Simulation summary

Formula & Space group & Functional & Volume [Å³ per atom] & measured \\
\hline
triclinic (C$_{8}$H$_{14}$N$_{2}$)Cl$_{2}$ & P$\bar{1}$ & r2SCAN+rVV10 & 9.1 & volume 9.51 Å³/atom (100 K, diffraction) \\